Simulation summary

Cu3PSe4 (space group Pmn21); r²SCAN + SOC; SOC-corrected r2SCAN band gap: 0.31 eV [measured: band gap 1.35 eV (optical band gap)]
BaHfSe₃ (space group Cmcm, orthorhombic); r²SCAN + SOC; SOC-corrected r2SCAN band gap: 0.60 eV
BrSbSr₄Te₂ (space group I4/mmm, tetragonal); r²SCAN + SOC; SOC-corrected r2SCAN band gap: 1.27 eV
Cl₆GeRb₂Sr (space group P2₁/c, monoclinic); r²SCAN + SOC; SOC-corrected r2SCAN band gap: 4.13 eV
NaCaZnScSi4O12 (space group C2); r²SCAN + SOC; SOC-corrected r2SCAN band gap: 5.44 eV
Li2TlSb (space group Fm-3m); r²SCAN + SOC; SOC-corrected r2SCAN band gap: 0.12 eV
CaCl₆Cs₂Sn (space group Fm3̄m, cubic); r²SCAN + SOC; SOC-corrected r2SCAN band gap: 3.82 eV
CuTe₃TiTl (space group P2₁/m, monoclinic); r²SCAN + SOC; SOC-corrected r2SCAN band gap: 0.07 eV